DFT (PBEsol) predicts that AgIrCu2Al2 (Fmm2) has an average volume per atom of 14 Å³/atom.
hybrid DFT (HSE06) predicts that MnN (manganese mononitride) (I4/mmm) (biaxial ε_∥ = -1%, (001) plane) has a calculated energy gap of 0.0 eV.
PET-OMAD-S (machine-learned potential) gives TiRh4Al5 (P4/mmm) a Voigt–Reuss–Hill shear modulus of 90.98 GPa, an aggregate Young's modulus Y (VRH) of 230.4 GPa, an elastic constant C11 of 283.1 GPa, an elastic constant C12 of 103.1 GPa, an elastic constant C13 of 120.1 GPa and an elastic constant C33 of 228.5 GPa.
DFT (PBEsol) predicts that Sc3Sb2Te (P-3m1) has a bulk modulus K of 70 GPa.
AM05 predicts that Mg2MnAs2O8 (P-1) has a largest local magnetic moment (spin contribution) of 4.566 μB.
PET-OMat-S (machine-learned potential) predicts that Zr2RuCo (R-3m) (remark: not the ground state) has a Debye temperature from elastic constants of 339.2 K.
SevenNet-l3i5+D3(BJ) (machine-learned potential) predicts that NiHgF6 (R-3) has an elastic constant C44 of 21.17 GPa, a ν_VRH of 0.308, a longitudinal sound speed in the polycrystalline material of 2.986 km s⁻¹, an isotropic aggregate V_S of 1.573 km s⁻¹ and a Debye temperature from elastic constants of 222.6 K.
r2SCAN+rVV10 gives Mo3WO12 (Cm) (biaxial ε_∥ = +1%, (001) plane) a length of lattice vector a of 7.809 Å, a b lattice parameter of 7.480 Å, a lattice constant c of 7.127 Å, a ρ of 5.574 g cm⁻³, a ⟨d_NN⟩ of 1.770 Å and a shortest Mo nearest-neighbour distance of 1.672 Å.
BEEF-vdW predicts that Nb11Ru (Immm) has a density of states N(E) averaged over approximately E_F ± 0.4 eV of 1.136 states/eV per atom.
DFT (LDA) gives Sc3RuIr2Al3 (P-62m) (remark: doubtful) a density of states N(E) averaged over approximately E_F ± 0.2 eV of 0.764 states/eV per atom.
DFT (r2SCAN) predicts that Ti3Ir (P4/mmm) has a longitudinal sound speed in the polycrystalline material of 5.473 km s⁻¹, an isotropic aggregate V_S of 2.800 km s⁻¹ and a Debye temperature from elastic constants of 375.1 K. When Ti3Ir (A15, Pm-3n) is measured, the Debye temperature is 238 K.
DFT (r2SCAN) gives Ta2O5 (tantalum(V) oxide) (C2/m) (+2.4% uniaxial deformation along [100]) a length of lattice vector a of 8.632 Å, a b lattice parameter of 6.714 Å, a lattice constant c of 5.768 Å, a ρ of 5.855 g cm⁻³, a ⟨d_NN⟩ of 1.877 Å and a shortest Ta nearest-neighbour distance of 1.856 Å. In experiments on unstrained Ta2O5 (β (orthorhombic)), the density is 8.18 g/cm³ (296 K).
TPSS predicts that CsCl-type strontium monotelluride (external pressure of 2 GPa) has a conduction-band effective mass of 0.36 mₑ.
PBEsol+DMFT gives beta-chromium heminitride (+3% uniaxial deformation along [1-100]) a maximum dynamically screened moment of a d shell in the paramagnetic state of 0.524 μB, a max. d-shell μ_inst of 2.098 μB and a QP mass enhancement of 1.594.
DFT (PBEsol) predicts that Mn4GaAlN2 (P-6m2) has a formation energy of -0.4 eV atom⁻¹.
DFT (PBEsol) gives CdCrF6 (R-3) an average volume per atom of 13 Å³/atom. Experiment gives CdCrF6 (R-3) a volume of 13.42 Å³/atom (diffraction).